DFT results

[r²SCAN] AgCu [P21/m], +0.75% uniaxial strain along [001]: volume per atom = 14 Å³ per atom
[GGA-PBEsol] tetragonal VLaO4, +2% uniaxial strain along [100], other dimensions held: electron effective mass m* = 1.20 m₀
[r²SCAN] strontium cadmium oxide (Sr2CdO3) [I4/mmm, No. 139]: Hill shear modulus = 57.13 GPa, Hill-averaged Young's modulus = 144.2 GPa, elastic stiffness constant C11 = 168.9 GPa, elastic stiffness constant C12 = 67.74 GPa, elastic stiffness constant C13 = 59.68 GPa
[HSE] Sc4IrAg2Zn [R-3m], at 4 GPa: calculated energy gap = 0.0 eV
[LAK] ZrFeCo4 [F-43m]: electronic DOS in a window of about ±0.2 eV centered on the Fermi energy = 0.757 states/eV per atom, spin polarization near the Fermi level = -39.20 %, largest single-site spin moment (m_max) = 3.186 μ_B
[MACE-MPA-0+D3(BJ) (machine-learned potential)] ZnIn2GeO6 [R3]: Hill shear modulus = 60.19 GPa, Hill-averaged Young's modulus = 158.1 GPa, elastic stiffness constant C11 = 270.1 GPa, elastic stiffness constant C12 = 132.9 GPa, elastic stiffness constant C13 = 76.54 GPa, elastic stiffness constant C33 = 195.4 GPa
[SOGGA11] CrCu4Te3Se [Cm, No. 8] (remark: doubtful: it includes the strain energy of another functional's geometry): E_form = -0.1 eV/atom
[GGA-PBEsol] PtSbSe [P3m1, No. 156]: density = 10.28 g/cm^3, ⟨d_NN⟩ = 2.600 angstrom, unit-cell edge length a = 3.880 angstrom, c-axis length = 4.904 angstrom, d_min(Pt–any atom) = 2.584 angstrom
[HLE16] rubidium magnesium chromium chloride (RbMgCrCl6) [P312, No. 149]: net spin moment = 0.3 μB per atom
[r²SCAN+SOC] La-Mn compound LaMn2 [Fd-3m, No. 227] (remark: not the ground state): calculated energy gap = 0.0 eV
[r²SCAN] rock-salt HgO [Fm-3m, No. 225], started as rocksalt: electronic DOS in a window of about ±0.2 eV centered on the Fermi energy = 0.375 states/eV per atom, mean magnitude of the group velocity on the Fermi surface = 3.023 10⁵ m/s
[GGA-PBEsol] hafnium zirconium molybdenum oxide (HfZrMo4O16) [C2, No. 5]: electron effective mass m* = 1.61 m₀
[PBEsol+DMFT] Co-Pt-Pd compound Co6PtPd [P4/mmm, No. 123], +2.4% uniaxial strain along [110]: largest paramagnetic-state d-shell local moment at long times = 1.238 μ_B, largest instantaneous d-electron local moment = 1.762 μ_B, effective mass enhancement = 2.914
[r²SCAN+rVV10] C5H12Te4 [I-4, No. 82]: volume per atom = 15 Å³ per atom
[MS2] Si5Ge6C [P3m1, No. 156]: E_form = 0.2 eV/atom
[BLYP] lanthanum osmium zinc carbide (LaOs2Zn2C) [P4/mmm, No. 123]: electronic DOS in a window of about ±0.2 eV centered on the Fermi energy = 0.545 states/eV per atom
[r²SCAN] Cr3Co [Pm-3n] (remark: doubtful): atomic orbital magnetic moment (most magnetic element) = 0.062 μ_B
[r²SCAN] FeSi-type CrGe, at 6 GPa: electronic DOS in a window of about ±0.2 eV centered on the Fermi energy = 0.636 states/eV per atom, spin polarization near the Fermi level = -3.88 %, largest single-site spin moment (m_max) = 1.949 μ_B
[vdW-DF3-opt2] cubic CuLaO3, at 16 GPa: volume per atom = 11 Å³ per atom; vs measured: CuLaO3 (P4/mmm) at ambient pressure: volume 11.59 Å³/atom (diffraction)
[r²SCAN] BaSrScHfO6 [F-43m]: volume per atom = 14 Å³ per atom
[r²SCAN] silver chromium gallium oxide (Ag2CrGaO4) [C2/m, No. 12]: volume per atom = 12 Å³ per atom
[MS0] CrV2MoO6 [R3], -2.4% biaxial strain in the (0001) plane, other dimensions held (remark: doubtful): net spin moment = 0.0 μB per atom
[r²SCAN+D3(BJ)] CuSiO3 [Pmma], -0.8% biaxial strain in the (001) plane (remark: not the ground state; doubtful): hole eff. mass (directional harmonic avg.) = 2.109 m₀
[GGA-PBEsol] rubidium palladium hydride (Rb2PdH6) [Fm-3m, No. 225]: hole eff. mass (directional harmonic avg.) = 3.538 m₀
[PET-MAD-S 1.6 (machine-learned potential)] magnesium cadmium zinc selenide (MgCdZn3Se5) [Imm2, No. 44] (remark: without LO-TO splitting): highest-frequency Γ mode without LO–TO splitting = 330 cm-1
[r²SCAN] Ti-Cr-Al compound Ti6CrAl5 [P2/m, No. 10]: density = 4.183 g/cm^3, ⟨d_NN⟩ = 2.723 angstrom, unit-cell edge length a = 4.777 angstrom, unit cell dimension b = 5.747 angstrom, c-axis length = 6.868 angstrom, cell angle beta (conventional cell) = 93.32 deg
[GGA-PBEsol] barium lead titanium oxide (BaPbTi2O6) [Pmm2, No. 25] (remark: without LO-TO splitting): highest-frequency Γ mode without LO–TO splitting = 765 cm-1
[HSE12s] ZrV2WN2 [Pmma] (remark: doubtful: it includes the strain energy of another functional's geometry): ΔE relative to the P4mm configuration = -61.02 meV atom⁻¹
[GW (G0W0@PBEsol)] Mg-Mo-Ir compound MgMoIr2 [P4/mmm, No. 123]: calculated energy gap = 0.0 eV
[SCAN0] AgAlGeS4 [I-4], +2% uniaxial strain along [001], other dimensions held: calculated energy gap = 4.1 eV
[r²SCAN] IrGe [Pnma], at 3 GPa: R at 589 nm = 42.80 %, refractive index at 589 nm = 3.428, k at 589 nm = 2.089, refractive index at 193 nm = 2.509, k at 193 nm = 2.481
[r²SCAN] mitrofanovite Pt3Te4 [R-3m] (remark: doubtful: it includes the strain energy of another functional's geometry): E_form = -0.4 eV/atom